Calculated properties

Task: estimate the SevenNet-l3i5 (machine-learned potential) result for tetragonal CoTi3Cu4 (P4mm) (shear strain of +1.8% between the [110] and [001] directions).
Answer: strain energy Es 0.809 meV/atom and stress in shear 1.085 GPa

Task: estimate the PET-OMAD-S (machine-learned potential) result for triclinic Ag2HgGeSe2Te2 (P1).
Answer: Hill shear modulus 9.32 GPa, isotropic Young's modulus in the Voigt–Reuss–Hill (VRH) scheme 24.77 GPa, highest Γ-point phonon frequency of the simulation cell 270.6 cm⁻¹, energy relative to the Fmm2 ordering 36.92 meV/atom, Poisson's ratio from the Hill-averaged bulk and shear moduli 0.328 and longitudinal wave speed cL in a polycrystal 2.333 km/s

Task: estimate the r2SCAN meta-GGA result for Au4SnGeSb2 (Imma) (Imma order with 46% unlike pairs).
Answer: E_form 0.02 eV per atom

Q: What does HSE06+D3 give for In2S2Se (R-3m) (on the lattice of Sb2S2Se)?
A: The bulk elastic modulus is 15 GPa.

Q: What does PET-OMat-S (machine-learned potential) give for trigonal Cr2VWN4 (P3m1)?
A: The bulk elastic modulus is 241 GPa.

Task: estimate the LAK result for monoclinic Nb2MoSiGe5 (C2).
Answer: mean density of states in a window of roughly ±0.2 eV centred on EF 0.321 states/eV per atom

Q: What does HSE06 hybrid DFT give for orthorhombic Sr4Ag3Sn (Pmm2)?
A: The mean density of states in a window of roughly ±0.2 eV centred on EF is 0.499 states/eV per atom.

Measurements on unstrained BaTiO3 (P4mm) find a volume of 12.86 Å³/atom (diffraction).
Task: estimate the rigid-ion Morse (force field) result for tetragonal BaTiO3 (P4mm) (+1.2% uniaxial strain along [110]).
Answer: average volume per atom 12.9 Å³ per atom

Task: estimate the MACE-MPA-0 (machine-learned potential) result for cubic CaInF6 (Fm-3m) ((001) biaxial strain, ε = -3%).
Answer: strain energy Es 7.353 meV/atom and ⟨σ∥⟩ (tension positive) -2.114 GPa

As measured, AuSn (P63/mmc) has a volume of 22.35 Å³/atom (diffraction).
Q: What does GGA-PBEsol give for tetragonal AuSn (P4/mmm)?
A: The average volume per atom is 21.2 Å³ per atom.

Task: estimate the DFT-LDA result for tetragonal Fe2C (I4/mcm) (pressurized to 8 GPa).
Answer: mean density of states in a window of roughly ±0.2 eV centred on EF 1.046 states/eV per atom, spin polarization around the Fermi energy -16.25 % and largest local magnetic moment (spin contribution) 1.411 Bohr magnetons

Task: estimate the GGA-PBEsol result for ZnGa3 (P4/mmm) (+1% uniaxial strain along [110]) (remark: doubtful).
Answer: strain energy Es 0.405 meV/atom

Q: What does vdW-DF-cx give for MoReTe4 (P-6m2) (remark: doubtful: the average over energy may be far from the value at the Fermi level itself, and can even change the other way)?
A: The mean density of states in a window of roughly ±0.2 eV centred on EF is 0.662 states/eV per atom.

In experiments on unstrained BaWO4 (tetragonal, I41/a), the refractive index is 1.84 (at 1064 nm).
Task: estimate the HSE06+BSE result for scheelite-type BaWO4 ((100) biaxial strain, ε∥ = +2%, ε⊥ = 0).
Answer: EB of the lowest-lying direct exciton 2.143 eV, energy of the lowest optically active exciton 4.582 eV and n(589 nm) with excitonic effects 1.898

Task: estimate the MACE-MPA-0 (machine-learned potential) result for hexagonal ScAuGa (P-6m2).
Answer: average volume per atom 18.7 Å³ per atom

Task: estimate the mBEEF result for trigonal Ta2MnS2Se4 (P3m1).
Answer: largest local magnetic moment (spin contribution) 3.568 Bohr magnetons

Q: What does DFT-LDA give for ZrCr3Al2C2 (P3m1)?
A: The mean density of states in a window of roughly ±0.2 eV centred on EF is 0.644 states/eV per atom.

Task: estimate the DFT-LDA result for orthorhombic ordered W0.6Mo0.4 (Fmmm) (uniaxial strain ∥ [001]: +1.5%) (remark: doubtful).
Answer: strain energy Es 4.051 meV/atom

Task: estimate the AM05 result for tetragonal ordered CsBaP0.5As0.5 (P4mm).
Answer: E_form -0.69 eV per atom

In experiments on NbS (P63/mmc), the volume is 15.42 Å³/atom (diffraction).
Q: What does GGA-PBEsol give for NiAs-type NbS?
A: The average volume per atom is 15.1 Å³ per atom.

Task: estimate the GGA-PBEsol result for monoclinic NbW4Mo2 (Cm) ((001) biaxial strain, ε∥ = +3%, ε⊥ = 0).
Answer: mean density of states in a window of roughly ±0.2 eV centred on EF 0.429 states/eV per atom, strain energy Es 54.00 meV/atom and ⟨σ∥⟩ (tension positive) 17.24 GPa

Task: estimate the HSE12s result for a sheet of GeGa2Se4.
Answer: calculated Eg 0.00 eV

Task: estimate the r2SCAN meta-GGA result for rhombohedral ordered PbZnS0.5Se1.5 (R3m).
Answer: E_form -0.62 eV per atom

Task: estimate the MACE-MPA-0 (machine-learned potential) result for ZnB2O4 (I4/m).
Answer: average volume per atom 10.5 Å³ per atom